Simulation summary

tetragonal Cs2Sr2PAs (P4mm), -1.5% (001) biaxial strain by HSE06 → calculated lowest direct band-gap energy E_dir 1.954 eV, strain energy 2.356 meV/atom, average in-plane normal stress (+ tensile, − compressive) -0.541 GPa
tetragonal Nb2Ir2GaBi (I-42d) by r2SCAN+rVV10 → calculated lowest direct band-gap energy E_dir 0.684 eV
BeP2 (P21/c), at 10 GPa by PBEsol → hole effective mass (harmonic mean over directions) 0.378 mₑ
hexagonal SiO2 (silicon(IV) oxide) (P6322), -2.4% strain along the [0001] axis, no transverse cell relaxation by HSE06 → calculated lowest direct band-gap energy E_dir 7.343 eV, hole effective mass (harmonic mean over directions) 1.558 mₑ, strain energy 7.649 meV/atom, uniaxial stress σ (positive in tension) -6.040 GPa; vs observed: unstrained SiO2 (P42/mnm): optical gap = 8.75 eV (single crystal, 290 K, optical absorption threshold)
ScTaZn4 (P63mc) by LDA (remark: doubtful: it includes the strain energy of another functional's geometry) → heat of formation -0.1 eV per atom
triclinic ZrTiS6 (P-1) by r2SCAN → average electron effective mass 0.90 mₑ
W2Co3Cu (R-3m) by PBEsol → heat of formation 0.1 eV per atom
tetragonal Ti8Fe2InGa5 (I4/mmm) by PBEsol → heat of formation -0.4 eV per atom